Calculated properties

A (110) film of MgMnAu2 (about 9 Å thick, with Cd for the outermost Mg) was studied in DFT-r2SCAN, where its density of states within about 0.2 eV of the Fermi level equals 0.405 states/eV per atom and its largest spin moment on one atom equals 4.423 μB.

Within revPBE0, a neutral Li interstitial in CsGeO6I (space group P312) (27-atom cell) is found to have a calculated widest gap near the Fermi level of 2.894 eV, a calculated gap between filled and empty levels of 1.869 eV, a net spin moment of the cell of 1 μB and a largest spin moment on one atom of 0.137 μB.

Within DFT-PBEsol, PtRh2Ru (space group I-4m2) is found to have a bulk modulus of 309 GPa.

The (110) surface plane of Fe4MnV5 (space group P4/mmm) (8.0 Å thick layer) was studied in DFT-r2SCAN (remark: doubtful), where its calculated band gap equals 0.00 eV.

A neutral Ni vacancy (V_Ni) in Co3Ni2O8 (space group C2/m) (periodic cell with 26 atoms) was studied in DFT-r2SCAN (remark: doubtful), where its mean outward shift of the defect site's first shell of neighbours equals 0.087 Å and its largest shift of a host atom equals 0.142 Å.

Within r2SCAN+D3(BJ), a neutral Zn vacancy (site 1 of 2) in TaPd5Zn4 (space group P4/mmm) (40-atom cell, from the pure elements) is found to have a defect formation energy of 1.69 eV.

Cd substituting for Au in Au2Cu (space group I4/mmm) (1 in 18) was studied in DFT (LDA) (remark: doubtful: the cells may differ in a second way, such as a distortion that only some of them made, so their differences needn't come from the stated change), where its density of states within about 0.4 eV of the Fermi level equals 0.286 states/eV per atom.

Within DFT-r2SCAN, the (11-20) surface plane of ordered InP0.25As0.75 (space group R-3m) (9.9 Å thick layer) is found to have a work function of 4.74 eV.

Neutral antisite Hf on the vanadium sublattice (Hf_V) in Ge2HfTaV2 (space group P4mm) (24-atom supercell, referenced to the pure elements) was studied in PET-MAD-S 1.6 (machine-learned potential), where its defect formation energy equals 0.55 eV.

The (101) surface plane of AuIrTi4 (space group P4/mmm) (11.6 Å thick layer) was studied in DFT-HSE06, where its calculated band gap equals 0.00 eV.

Within vdW-DF2, L12 PbPt3 (space group Pm-3m) is found to have a volume of 19.8 Å³/atom. As measured, PbPt3 (Pm-3m) has a volume of 16.71 Å³/atom (diffraction).

Neutral antisite Bi on the Te sublattice (Bi_Te) (next to 3 Bi) in BiInTe3 (space group P-1) (periodic cell with 30 atoms) was studied in HSE06+D3(BJ), where its calculated gap between filled and empty levels equals 0.000 eV.